PBE gives 3R-LaCuO2 a volume of 18.4 Å3/atom. In the lab, LaCuO2 (R-3m) shows a volume of 18.10 Å³/atom (diffraction). r2SCAN gives calcite CaCO3 in R-3c a volume of 12.3 Å3/atom. Measurements on it find a volume of 12.27 Å³/atom (diffraction). GFN1-xTB (tight binding) gives InGaP2 in P3m1 (+2% uniaxial strain along [11-20]) a volume of 24.4 Å3/atom. PBEsol gives Bi1 Fe1 O3 in Pm-3m, No. 221 a volume of 10.9 Å3/atom. Experiment gives Bi1 Fe1 O3 (R3c) a volume of 12.40 Å³/atom (10 K, diffraction). PBE predicts that tetragonal Nb4N3 has a volume of 12.0 Å3/atom. PET-OMat-S (machine-learned potential) predicts that L10 NiFe in P4/mmm has a volume of 11.2 Å3/atom. Experiment gives it a volume of 11.49 Å³/atom (diffraction). PBE gives N2 W1 Zr1 in P4/mmm, No. 123 (at 1.5 GPa) a volume of 11.1 Å3/atom. PBE gives Er4MnS7 in Cm a volume of 21.5 Å3/atom. PBEsol predicts that KInP2S7 in C2 (-3% biaxial strain in the (010) plane) has a volume of 23.7 Å3/atom. Experimentally, unstrained KInP2S7 (C2) has a volume of 24.74 Å³/atom (diffraction). LDA gives ordered Cd0.75Zn0.25Te0.5Se0.5 in Cmm2, No. 35 (-0.75% uniaxial strain along [010]) a volume of 28.5 Å3/atom. LDA gives Ga1 Te2 Tl1 in I4/mcm, No. 140 a volume of 28.2 Å3/atom. In experiments on Ga1 Te2 Tl1 (I4/mcm), the volume is 30.48 Å³/atom (diffraction). PET-MAD-S 1.6 (machine-learned potential) gives InGa2P3 in Cm a volume of 22.0 Å3/atom. LDA gives HfSi7C8 in P3m1 a volume of 10.8 Å3/atom. r2SCAN predicts that calcite-type ScBO3 in R-3c, No. 167 has a volume of 10.0 Å3/atom. Experimentally, ScBO3 (R-3c) has a volume of 9.93 Å³/atom (diffraction). PBE predicts that HfSi in Cmmm has a volume of 17.7 Å3/atom. Experimentally, HfSi (Pnma) has a volume of 16.97 Å³/atom (diffraction). PBE+U predicts that R-Nb2O5 in C2/m, No. 12 has a volume of 14.3 Å3/atom. In experiments on it, the volume is 14.64 Å³/atom (diffraction). vdW-DF-cx predicts that B1 P1 in P6_3/mmc, No. 194 (-1% uniaxial strain along [1-100]) has a volume of 15.6 Å3/atom. In experiments on unstrained B1 P1 (F-43m), the volume is 11.77 Å³/atom (diffraction). PET-OMat-S (machine-learned potential) gives ordered In0.5Ga0.25Al0.25N in P3m1, No. 156 (P3m1 order with 10% unlike pairs) a volume of 13.6 Å3/atom. rigid-ion Morse (force field) predicts that alpha-quartz SiO2 has a volume of 12.7 Å3/atom. When it is measured, the volume is 12.58 Å³/atom (298 K, diffraction). PBE+D3 gives Ag1 Al5 in P2/m, No. 10 a volume of 16.2 Å3/atom. PBE+U gives CsGdHgSe3 in Cmcm a volume of 33.4 Å3/atom. When it is measured, the volume is 30.58 Å³/atom (153 K, diffraction). SevenNet-l3i5 (machine-learned potential) gives Ag1 Cu1 Ga1 Ni1 in F-43m, No. 216 a volume of 13.7 Å3/atom. PBE gives Mo2 Nb1 W1 in Fm-3m, No. 225 a volume of 16.3 Å3/atom. PET-OMAD-S+D3(BJ) (machine-learned potential) predicts that In3AlSb4 in Pmm2 has a volume of 31.9 Å3/atom.